Calculated properties

Compound & Symmetry & Functional & Mean atomic volume [Å3/atom] & measured \\
\hline
PtTi$_3$C & R$\bar{3}$c & r2SCAN meta-GGA & 14.2 & - \\
half-Heusler ZrNiSn & F-43m & r2SCAN+rVV10 & 18.9 & volume 19.04 Å³/atom (diffraction) \\
ZnMn$_7$N$_2$ & P4/mmm & r2SCAN meta-GGA & 12.1 & - \\
Y$_4$As$_3$ & R$\bar{3}$m & r2SCAN+rVV10 & 26.5 & - \\
Bi$_2$MnZr$_6$ & P$\bar{6}$2m & r2SCAN+rVV10 & 22.4 & - \\
Zn2Sn2SbP3 & C2 & r2SCAN+rVV10 & 24.3 & - \\
PtSr$_2$As$_2$ & C2/m & r2SCAN meta-GGA & 25.9 & - \\
Zn$_3$Pt & I4/mmm & r2SCAN meta-GGA & 13.9 & - \\